Calculated properties

GeTaCSn (space group P3m1, no. 156) by DFT (PBEsol) -> cell volume per atom 18.0 Å³ per atom
Ba3ZrTi2O9 (space group Cmm2) by DFT (PBEsol) -> enthalpy of formation -3.28 eV per atom
TaLi2SbO6 (space group R-3, no. 148) by DFT (PBE) -> elastic stiffness coefficient c13 99.51 GPa, elastic stiffness coefficient c33 274.4 GPa, elastic stiffness coefficient c44 119.3 GPa, VRH Poisson's ratio 0.217, v_L (polycrystal) 6.689 km/s, polycrystalline transverse sound velocity 4.019 km/s
Lu2O3 (space group P-3m1), on the lattice of La2O3 by DFT (PBE) (remark: without LO-TO splitting) -> highest optical phonon frequency at Γ 412 cm^-1 [measured: unstrained Lu2O3 (Ia-3): highest zone-centre phonon = 612 cm⁻¹ (Raman)]
In6IrSi2O8 (space group Fm-3m, no. 225) by revTPSS (remark: doubtful) -> electronic DOS in a window of about ±0.4 eV centered on the Fermi energy 0.143 states/eV per atom
TiEuB3 (space group P21/m, no. 11) by PBE+U -> max. atomic spin moment m_s 6.730 Bohr magnetons
HfV2Si3C6 (space group P31m) by MACE-MPA-0 (machine-learned potential) -> enthalpy of formation -0.10 eV per atom
wurtzite InN, +3% isotropic strain within the (0001) plane by DFT (PBEsol) -> out-of-plane strain normal to (0001) -2.479 %
Pb4Pt (space group P4/nbm, no. 125) by EAM (force field) (remark: doubtful: it relaxed to a cell whose proportions differ from the given one's by over 8%) -> cell volume per atom 29.1 Å³ per atom [measured: volume = 26.55 Å³/atom (diffraction)]
WC-type MoN (space group P-6m2, no. 187), -2% isotropic strain within the (10-10) plane by DFT (PBEsol) -> electronic DOS in a window of about ±0.2 eV centered on the Fermi energy 0.508 states/eV per atom, average Fermi velocity 6.546 10⁵ m/s, strain energy 20.75 meV/atom, average in-plane stress (tensile positive) -17.31 GPa
Ti2HfCN2 (space group P3m1), +1% uniaxial strain along [0001] by DFT (PBE) -> cell volume per atom 10.6 Å³ per atom
Pt3Co6TaTi2 (space group Pmm2, no. 25) by DFT-LDA -> enthalpy of formation -0.53 eV per atom
Ge2TiSnO6 (space group R3m, no. 160) by DFT (PBE) -> cell volume per atom 13.3 Å³ per atom
GeSn2N4 (space group P21/m, no. 11) by DFT (PBEsol) (remark: doubtful) -> directional harmonic mean hole mass ⟨1/m_h*⟩⁻¹ 4.102 mₑ
Cs3CrGe2O7 (space group C2/c) by PBE+U -> max. atomic spin moment m_s 2.910 Bohr magnetons
Al5GaP3As3 (space group P3m1, no. 156) by GFN1-xTB (tight binding) -> lowest q = 0 optical phonon frequency ν_opt (minus sign if imaginary) 38.87 cm^-1
TaRuSr2O6 (space group P4/mmm, no. 123), +0.75% axial strain in the [110] direction by DFT (PBEsol) -> electronic DOS in a window of about ±0.2 eV centered on the Fermi energy 0.269 states/eV per atom, spin polarization P close to the Fermi level -34.18 %, max. atomic spin moment m_s 0.591 Bohr magnetons, strain energy 0.428 meV/atom, applied uniaxial stress (σ > 0 for tension) 1.573 GPa
TiSi (space group Fm-3m) by MACE-MPA-0 (machine-learned potential) (remark: without LO-TO splitting) -> highest optical phonon frequency at Γ 357 cm^-1
Ga3N2As (space group P3m1, no. 156), -1% isotropic strain within the (0001) plane by DFT (r2SCAN) -> out-of-plane strain normal to (0001) 0.489 %
WMn2Sn (space group Fm-3m) by DFT (r2SCAN) -> average Fermi velocity 3.066 10⁵ m/s
Ni2Pt3Co3 (space group R3m, no. 160) by DFT (PBE) -> magnetic moment per atom 0.94 μ_B/atom
Ga2S3 (space group R-3c, no. 167), (0001) in-plane biaxial strain of +3.6%, no out-of-plane cell relaxation by DFT (PBE) -> ⟨d_NN⟩ 2.486 angstrom, shortest bond length from Ga to its first coordination sphere 2.486 angstrom, maximum distance from Ga to its first-shell neighbors 2.615 angstrom
rock-salt AgBr, initially P21/m by hybrid DFT (HSE06) -> calculated E_gap 2.04 eV [measured: band gap = 2.7 eV (indirect)]
antiperovskite ZnCNi3, +3% isotropic strain within the (001) plane by DFT (PBE) (remark: doubtful) -> average in-plane stress (tensile positive) 9.993 GPa
CuNi4Co3 (space group P2/m, no. 10) by SevenNet-0 (machine-learned potential) -> enthalpy of formation 0.05 eV per atom
ordered Sn0.5Ge0.25Si0.25 (space group P-4m2, no. 115), at p = 4.5 GPa by GFN1-xTB (tight binding) -> lowest q = 0 optical phonon frequency ν_opt (minus sign if imaginary) -44.32 cm^-1
Cd3SSe2 (space group Imm2, no. 44) by DFT (PBEsol) -> calculated E_g (direct) 0.600 eV
AgSbTi2O6 (space group R3, no. 146), -1.5% isotropic strain within the (0001) plane by MACE-MPA-0 (machine-learned potential) (remark: doubtful: it relaxed to a cell whose proportions differ from the given one's by over 8%) -> strain energy 3.350 meV/atom, average in-plane stress (tensile positive) -2.413 GPa
NiPtZr2 (space group P4/mmm, no. 123) by PET-OMat-S (machine-learned potential) -> enthalpy of formation -0.64 eV per atom
In6P5As (space group Pm, no. 6), +3% isotropic strain within the (001) plane by DFT (PBEsol) -> lattice constant a 7.456 angstrom, b 4.309 angstrom, c-axis length 10.06 angstrom, density ρ 4.721 g/cm^3, ⟨d_NN⟩ 2.564 angstrom, shortest bond length from In to its first coordination sphere 2.550 angstrom
Ge3S2Se (space group P-3m1, no. 164) by DFT (r2SCAN) (remark: without LO-TO splitting) -> highest optical phonon frequency at Γ 252 cm^-1
LaYSc2O6 (space group Cm), +2.25% uniaxial strain along [100], other dimensions held by DFT (r2SCAN) -> ⟨d_NN⟩ 2.111 angstrom, shortest bond length from Y to its first coordination sphere 2.232 angstrom, maximum distance from Y to its first-shell neighbors 2.439 angstrom